DFT (PBEsol) run on Mo2Co3Al in Cmmm, on the lattice of Ti2Co3Al finished: density of states within about 0.2 eV of the Fermi level = 1.075 states/eV per atom
BEEF-vdW run on CO2 in Pa-3 finished: Poisson's ratio (Hill average) = 0.309 [measured: Poisson's ratio 0.26 (80 K)]
MACE-MPA-0 (machine-learned potential) run on La4Co2ZnCd2 in Pm, biaxial ε∥ = +1.5%, (001) plane finished: volume = 25.7 Å³ per atom
DFT (LDA) run on CsZn2I5 in C2 finished: computed smallest direct gap = 2.856 eV
hybrid DFT (HSE06) run on In7NAs6 in R3m, biaxial ε∥ = +1.6%, (0001) plane finished: computed band gap = 0.00 eV
DFT (r2SCAN) run on SrPtO3 in P6322, on the lattice of CaPtO3 finished: computed band gap = 2.55 eV
PET-OMat-S (machine-learned potential) run on MgLu3Rh3Cu2 in Amm2, biaxial ε∥ = -1.6%, (001) plane finished: volume = 17.9 Å³ per atom
DFT (LDA) run on Nb2CrB6 in P6/mmm finished: volume = 8.4 Å³ per atom
rSCAN run on wurtzite cadmium(II) sulfide, (10-10) biaxial strain, ε∥ = +2%, ε⊥ = 0 finished: mean electron mass = 0.14 electron masses [measured: unstrained CdS (wurtzite, P63mc): electron mass 0.21 m_e (300 K)]
hybrid DFT (HSE06) run on Al5GaAs5Se in P1, in the ScAl5As5Se lattice finished: density of states within about 0.4 eV of the Fermi level = 0.253 states/eV per atom
DFT (PBEsol) run on SrBiPO6 in P312 finished: static permittivity = 12.3
PET-OMat-S (machine-learned potential) run on Fe9Al2Zn in P-3m1 finished: elastic constant C44 = 46.72 GPa, Poisson's ratio (Hill average) = 0.328, longitudinal speed of sound in a polycrystal = 5.291 km/s, transverse speed of sound in a polycrystal = 2.675 km/s, elastic Debye temperature = 388.1 K
DFT (r2SCAN) run on Ba2CdS3 in P-3m1 finished: elastic constant C33 = 79.35 GPa, elastic constant C44 = 25.44 GPa, Poisson's ratio (Hill average) = 0.381, longitudinal speed of sound in a polycrystal = 3.870 km/s, transverse speed of sound in a polycrystal = 1.699 km/s, elastic Debye temperature = 187.7 K
hybrid DFT (HSE06) run on dipotassium pentaselenide in C2/m, pressurized to 1 GPa finished: volume = 28.2 Å³ per atom
DFT (LDA) run on ZnAlSbS in R3m (remark: doubtful: it includes the strain energy of another functional's geometry) finished: energy of formation = -0.44 eV per atom
DFT (PBEsol) run on Mn3AsCl2Br in Pm, biaxial ε∥ = -1.5%, (010) plane finished: longest distance from As to its first shell of neighbours = 2.464 Å
hybrid DFT (HSE06) run on Mn2Hg2SeTe3 in Cm, in the Zn2Hg2SeTe3 lattice finished: largest spin moment on one atom = 4.484 μB
hybrid DFT (HSE06) run on Y5CSe4 in I4/m finished: energy of formation = -1.75 eV per atom
DFT (PBEsol) run on rhombohedral perovskite BiAlO3, under uniaxial strain of -2.4% in the [11-20] direction finished: volume = 10.9 Å³ per atom
HSE06+D3 run on C2H9N4O4As in Cc, in the C2H9N4O4P lattice (remark: doubtful) finished: hole mass (harmonic mean over directions) = 4.054 m_e
DFT (PBEsol) run on TiSn3S4Te4 in C2, biaxial ε∥ = +0.75%, (100) plane finished: density of states within about 0.4 eV of the Fermi level = 0.414 states/eV per atom, energy relative to the unstrained cell = 0.287 meV/atom, mean in-plane stress, positive in tension = 0.241 GPa
DFT (PBEsol) run on MgBeSi2As4 in I-4, biaxial ε∥ = -3%, (001) plane finished: volume = 20.5 Å³ per atom
SevenNet-0 (machine-learned potential) run on Zr3As4 in I-43d, -1.6% uniaxial strain along [001] finished: energy relative to the unstrained cell = 1.342 meV/atom, uniaxial stress, positive in tension = -1.388 GPa
DFT (r2SCAN) run on iron distannide in Fddd finished: density = 8.242 g/cm³, mean distance to the nearest neighbour = 2.769 Å, lattice constant a = 5.411 Å, lattice constant b = 9.296 Å, lattice constant c = 18.80 Å, mean distance from the Fe site to its 10 nearest neighbours = 2.794 Å